Simulation summary

1. Pb2GeSe3 (P3m1), P3m1 order with 33% unlike pairs: HSEsol (remark: doubtful: it includes the strain energy of another functional's geometry) energy difference ΔE with respect to the P3̄m1 arrangement having 33% dissimilar-atom pairs 0.147 meV per atom
2. W₃Ni₂ (I4/mmm): WC (remark: doubtful) density of states within about 0.2 eV of the Fermi energy 0.380 states/eV per atom
3. BaSrZr₂O₆ (Amm2), +1% [001] uniaxial strain, lateral dimensions fixed: DFT-LDA electron effective mass m* 0.52 m_0
4. HgFe₅O₈ (I4̄m2): PBE+U V/N 12 Å3/atom
5. SnSi₂Ge₃ (Imm2): DFT (PBEsol) Hill shear modulus 46.87 GPa, Hill Young's modulus E_H 115.2 GPa, Poisson's ratio (Voigt–Reuss–Hill average) 0.229, empirically estimated Vickers hardness 7.077 GPa, longitudinal wave speed c_L in a polycrystal 5.371 km/s
6. Na₂CaZrO₄ (C2/m): HSE06 hybrid DFT calculated energy gap 5.3 eV
7. NaAlMo₂O₈ (P2): PET-MAD-S 1.6 (machine-learned potential) wavenumber of the lowest-lying optical phonon at the Brillouin zone centre (negative if imaginary) 86.73 cm⁻¹
8. rhombohedral WS₂: r2SCAN meta-GGA (remark: doubtful: it includes the strain energy of another functional's geometry) energy difference ΔE with respect to the trigonal prismatic 2H phase 1.90 meV per atom
9. Ba2CoSe2O6Cl2 (Pnnm), -1.5% uniaxial strain along [010], other dimensions held: MACE-MPA-0 (machine-learned potential) E_strain 0.871 meV per atom, uniaxial stress σ (positive in tension) -0.990 GPa
10. W₃Mo₄ (Fmmm): revTPSS density of states within about 0.2 eV of the Fermi energy 0.553 states/eV per atom
11. PtSSe, free-standing 2D crystal: DFT (PBE) (remark: doubtful) IP 6.3 eV
12. LuRu₃Si₂ (P6/mmm): PET-MAD-S 1.6 (machine-learned potential) wavenumber of the lowest-lying optical phonon at the Brillouin zone centre (negative if imaginary) 66.88 cm⁻¹
13. SnPBr (P3m1), 2 GPa: r²SCAN+rVV10 cell length a 3.840 Å, lattice parameter c 5.928 Å, density 5.037 g/cc, average nearest-neighbor distance 2.665 Å, smallest first-neighbour distance of phosphorus 2.506 Å, largest P–ligand distance in the first coordination shell 2.506 Å
14. wurtzite MgO (P63mc): DFT (PBE) wavenumber of the lowest-lying optical phonon at the Brillouin zone centre (negative if imaginary) 186.8 cm⁻¹, average ε_∞ 2.982; vs measured: MgO (Fm-3m): electronic permittivity = 2.95 (square of refractive index)
15. ScGaSi2O7 (C2): DFT (PBE) formation enthalpy -2.7 eV atom⁻¹
16. RuRhCo₂ (R3̄m): DFT (PBEsol) density 11.13 g/cc, average nearest-neighbor distance 2.541 Å, cell length a 2.590 Å, lattice parameter c 24.79 Å, average distance from the Ru site to its 12 nearest neighbors 2.561 Å
17. ordered Cd₀.₂Zn₀.₈O (I4̄m2): DFT (PBEsol) formation enthalpy -1.4 eV atom⁻¹
18. ordered AlTe₀.₅Se₀.₅ (R3m): r²SCAN+D3(BJ) (remark: doubtful: it includes the strain energy of another functional's geometry) formation enthalpy -0.6 eV atom⁻¹
19. HfZrS4, sheet: r2SCAN meta-GGA m_h* (harmonic average over directions) 0.276 m_0
20. Ga₇N₂As₅ (R3m): DFT (PBE) density of states within about 0.4 eV of the Fermi energy 0.094 states/eV per atom
21. Li₂TaAsO₆ (R3): DFT (PBE) V/N 10 Å3/atom
22. Pd2Te2SeS (P3m1), P3m1 order with 50% unlike pairs: PBE+D3(BJ) cell length a 3.860 Å, lattice parameter c 9.549 Å, density 7.803 g/cc, average nearest-neighbor distance 2.577 Å
23. cubic CsO₄Cl (F4̄3m), uniaxial [110] strain of -1%: HSE06@PBE calculated min. direct gap 7.213 eV
24. Si (Ia-3), at 3 GPa: DFT (PBEsol) wavenumber of the lowest-lying optical phonon at the Brillouin zone centre (negative if imaginary) 136.5 cm⁻¹
25. Be₁₀ZnCdO₁₂ (P1), +3% biaxial strain parallel to (010), zero out-of-plane strain: HSE06@PBE calculated energy gap 4.7 eV
26. ScSi₂NbO₈ (I4̄m2), biaxial ε_∥ = -1.2%, (110) plane: DFT (PBEsol) V/N 10 Å3/atom
27. Ag₂In₃ (C2/m), 0.5 GPa: optB86b-vdW density of states within about 0.2 eV of the Fermi energy 0.346 states/eV per atom
28. w-BN (P63mc), +1% uniaxial strain along [0001]: GW (G0W0@PBE) calculated min. direct gap 10.28 eV; vs measured: BN (hexagonal layered, P63/mmc): smallest direct gap = 6.36 eV (film, 300 K, photocurrent excitation spectroscopy)
29. antiperovskite Co₃ZnN, ferromagnetic configuration: DFT (PBE) cell length a 3.741 Å, density 8.126 g/cc, average nearest-neighbor distance 2.025 Å; vs measured: Co3ZnN (Pm-3m): a = 3.764 Å
30. ZnSiN₂ (R3̄m), -3% biaxial strain parallel to (0001), zero out-of-plane strain: HSE06@PBE calculated min. direct gap 4.617 eV
31. ordered Mg₀.₂₅Zn₀.₇₅O (P3m1), biaxial ε_∥ = +1%, (0001) plane: DFT (PBE) V/N 12 Å3/atom
32. HfGe₂SiO₈ (Pmmm): DFT (PBEsol) electron effective mass m* 0.34 m_0